{"formula": "GeS2", "sg": "P3121", "case": "-1.5% biaxial strain in the (0001) plane", "xc": "DFT (r2SCAN)", "remark": "without LO-TO splitting", "highest zone-center phonon frequency [cm⁻¹]": 411}
{"formula": "triclinic Cu2InAlOSe3", "sg": "P1", "xc": "DFT (PBEsol)", "remark": "without LO-TO splitting", "highest zone-center phonon frequency [cm⁻¹]": 643}
{"formula": "AlB4N5", "sg": "I-4", "case": "at 4 GPa", "xc": "DFT (PBEsol)", "remark": "without LO-TO splitting", "highest zone-center phonon frequency [cm⁻¹]": 1046}
{"formula": "InAl2As2Sb", "sg": "Pm", "case": "on the lattice of GaAl2As2Sb", "xc": "MACE-MPA-0 (machine-learned potential)", "remark": "without LO-TO splitting", "highest zone-center phonon frequency [cm⁻¹]": 368}
{"formula": "CrB", "sg": "Cmcm", "xc": "SevenNet-l3i5 (machine-learned potential)", "remark": "without LO-TO splitting", "highest zone-center phonon frequency [cm⁻¹]": 792}
{"formula": "GaP", "sg": "P42/mnm", "xc": "DFT (r2SCAN)", "remark": "without LO-TO splitting", "highest zone-center phonon frequency [cm⁻¹]": 399, "lab value": "GaP (zinc blende, F-43m): highest zone-centre phonon 367 cm⁻¹ (Raman spectroscopy)"}
{"formula": "orthorhombic Ta2TiN3", "sg": "Amm2", "xc": "DFT (PBEsol)", "remark": "without LO-TO splitting", "highest zone-center phonon frequency [cm⁻¹]": 591}
{"formula": "β-Sn3N4", "sg": "P63/m", "xc": "DFT (r2SCAN)", "remark": "without LO-TO splitting", "highest zone-center phonon frequency [cm⁻¹]": 776}
{"formula": "B4NP2Sb", "sg": "P3m1", "xc": "DFT (PBEsol)", "remark": "without LO-TO splitting", "highest zone-center phonon frequency [cm⁻¹]": 915}
{"formula": "tetragonal NiAu4In", "sg": "P4/mmm", "case": "with the lattice vectors of NiAu4Ag", "xc": "DFT (r2SCAN)", "remark": "without LO-TO splitting", "highest zone-center phonon frequency [cm⁻¹]": 221}
{"formula": "orthorhombic Ga4NSb3", "sg": "Pmm2", "xc": "hybrid DFT (HSE06)", "remark": "without LO-TO splitting", "highest zone-center phonon frequency [cm⁻¹]": 553}
{"formula": "trigonal InAl3Sb2As2", "sg": "P3m1", "xc": "DFT (PBEsol)", "remark": "without LO-TO splitting", "highest zone-center phonon frequency [cm⁻¹]": 339}
{"formula": "triclinic CsRb3H4Se4", "sg": "P1", "case": "under uniaxial strain of -3% in the [100] direction, other dimensions fixed", "xc": "DFT (PBEsol)", "remark": "without LO-TO splitting", "highest zone-center phonon frequency [cm⁻¹]": 2279}
{"formula": "orthorhombic TiNbMo6", "sg": "Amm2", "xc": "DFT (PBEsol)", "remark": "without LO-TO splitting", "highest zone-center phonon frequency [cm⁻¹]": 295}
{"formula": "AuInPd2", "sg": "P4mm", "xc": "hybrid DFT (HSE06)", "remark": "without LO-TO splitting", "highest zone-center phonon frequency [cm⁻¹]": 171}
{"formula": "monoclinic ordered Cs0.75Rb1.25S", "sg": "Pm", "xc": "DFT (PBEsol)", "remark": "without LO-TO splitting", "highest zone-center phonon frequency [cm⁻¹]": 185}
{"formula": "rhombohedral In3Ga2P3Sb2", "sg": "R3m", "case": "ε_[1-100] = +2%, uniaxial", "xc": "DFT (PBEsol)", "remark": "without LO-TO splitting", "highest zone-center phonon frequency [cm⁻¹]": 340}
{"formula": "cubic ordered Mg0.5Zn0.5Y", "sg": "Fm-3m", "xc": "WC", "remark": "without LO-TO splitting", "highest zone-center phonon frequency [cm⁻¹]": 242}
{"formula": "triclinic Sc2Si4O11", "sg": "P-1", "case": "with the lattice vectors of Al2Si4O11", "xc": "rVV10", "remark": "without LO-TO splitting", "highest zone-center phonon frequency [cm⁻¹]": 1066}
{"formula": "V3MoSi2Ge2", "sg": "Pmm2", "xc": "PET-OMAD-S (machine-learned potential)", "remark": "without LO-TO splitting", "highest zone-center phonon frequency [cm⁻¹]": 415}
{"formula": "hexagonal close-packed Ar", "case": "pressurized to 8 GPa", "xc": "r2SCAN+D3(BJ)", "remark": "without LO-TO splitting", "highest zone-center phonon frequency [cm⁻¹]": 209}
{"formula": "tetragonal Ag3Co", "sg": "I4/mmm", "xc": "EAM (force field)", "remark": "not the ground state; without LO-TO splitting", "highest zone-center phonon frequency [cm⁻¹]": 200}
{"formula": "trigonal Sr3Ag2Mg2P4", "sg": "P-3m1", "xc": "PET-OMat-S (machine-learned potential)", "remark": "without LO-TO splitting", "highest zone-center phonon frequency [cm⁻¹]": 329}
{"formula": "tetragonal HfPd", "sg": "P4/nmm", "xc": "MACE-MPA-0 (machine-learned potential)", "remark": "without LO-TO splitting", "highest zone-center phonon frequency [cm⁻¹]": 149}
{"formula": "rhombohedral Na2SnGeI6", "sg": "R3", "xc": "hybrid DFT (HSE06)", "remark": "doubtful: this method may have relaxed the cell to another structure than the given one; without LO-TO splitting", "highest zone-center phonon frequency [cm⁻¹]": 169}
{"formula": "monoclinic YP5", "sg": "P21/m", "case": "ε_[010] = +1.6%, uniaxial", "xc": "SG4", "remark": "without LO-TO splitting", "highest zone-center phonon frequency [cm⁻¹]": 491}
{"formula": "Cd3ZnSeTe3", "sg": "R3m", "case": "-1.5% biaxial strain in the (10-10) plane", "xc": "hybrid DFT (HSE06)", "remark": "without LO-TO splitting", "highest zone-center phonon frequency [cm⁻¹]": 217}
{"formula": "tetragonal ZrSc7Bi4", "sg": "I-42m", "xc": "DFT (PBEsol)", "remark": "without LO-TO splitting", "highest zone-center phonon frequency [cm⁻¹]": 265}
{"formula": "trigonal ordered Sn1.25Si0.75Pb", "sg": "P3m1", "xc": "DFT (PBEsol)", "remark": "without LO-TO splitting", "highest zone-center phonon frequency [cm⁻¹]": 308}
{"formula": "orthorhombic Ga2TaSbO8", "sg": "Cmmm", "xc": "DFT (PBEsol)", "remark": "without LO-TO splitting", "highest zone-center phonon frequency [cm⁻¹]": 816}
{"formula": "orthorhombic HfNCl", "sg": "Pmmn", "xc": "r2SCAN+D3(BJ)", "remark": "without LO-TO splitting", "highest zone-center phonon frequency [cm⁻¹]": 700, "lab value": "HfNCl (R-3m): highest zone-centre phonon 633 cm⁻¹ (Raman spectroscopy)"}
{"formula": "rhombohedral Cd3HgS3Te", "sg": "R3m", "xc": "DFT (PBEsol)", "remark": "without LO-TO splitting", "highest zone-center phonon frequency [cm⁻¹]": 264}